Calculated properties

CaMn2As2 in I4/mmm, no. 139
functional: r2SCAN
largest atomic moment: 3.81 μB
magnetisation: 0.00 T
lead of parallel spins over the best other order: -393 meV per magnetic atom

Ba3MoTc2O9 in P63/mmc, no. 194
functional: r2SCAN
largest atomic moment: 1.32 μB
magnetisation: 0.00 T
size of the spin polarisation at Fermi level: 0.00 %

BiFeO3 in P21, no. 4
functional: HSE06
largest atomic moment: 3.96 μB
magnetisation: 0.00 T
observed: BiFeO3 (rhombohedral perovskite): saturation magnetisation 0.00616 T (weak ferromagnetism of antiferromagnet, polycrystalline film on glass); BiFeO3 (R3c): ordered moment 3.9 μB (for Fe, give or take 0.2, including the spin that spreads onto neighbouring oxygen, at 5 K, by inelastic neutron scattering, on a single crystal)

MnFe2Pd in P4/mmm, no. 123
functional: r2SCAN
largest atomic moment: 3.97 μB
magnetisation: 2.16 T
size of the spin polarisation at Fermi level: 23 %
lead of parallel spins over the best other order: 14 meV per magnetic atom

Ti3Fe4Ge6 in P21/m, no. 11
functional: PBEsol
largest atomic moment: 1.77 μB
magnetisation: 0.00 T
size of the spin polarisation at Fermi level: 0.00 %
lead of parallel spins over the best other order: -9 meV per magnetic atom

Co3Ni4Pd in R-3m, no. 166
functional: r2SCAN
largest atomic moment: 2.00 μB
magnetisation: 1.15 T
size of the spin polarisation at Fermi level: 69 %
lead of parallel spins over the best other order: 93 meV per magnetic atom

Mg3CoAl2O8 in C2/m, no. 12
functional: r²SCAN+U
largest atomic moment: 0.98 μB
magnetisation: 0.00 T
lead of parallel spins over the best other order: -1 meV per magnetic atom

Al2RuO5 in P21/c, no. 14
functional: r2SCAN
largest atomic moment: 0.85 μB
magnetisation: 0.00 T
size of the spin polarisation at Fermi level: 0.00 %
lead of parallel spins over the best other order: -50 meV per magnetic atom

Gd7Ni4Sb7 in R3
functional: r2SCAN
remark: the magnetic order is undecided
largest atomic moment: 7.06 μB
magnetisation: 0.00 T
size of the spin polarisation at Fermi level: 0.00 %
lead of parallel spins over the best other order: -6 meV per magnetic atom

TaFe2As3 in Pmn21, no. 31
functional: r²SCAN+rVV10
largest atomic moment: 2.12 μB
magnetisation: 0.00 T
size of the spin polarisation at Fermi level: 4 %
lead of parallel spins over the best other order: -122 meV per magnetic atom

Sr3RuO5 in C2/c
functional: r2SCAN
largest atomic moment: 1.11 μB
magnetisation: 0.00 T
lead of parallel spins over the best other order: -7 meV per magnetic atom

Cu3HfO5 in P21
functional: r2SCAN
largest atomic moment: 0.61 μB
magnetisation: 0.00 T
lead of parallel spins over the best other order: -54 meV per magnetic atom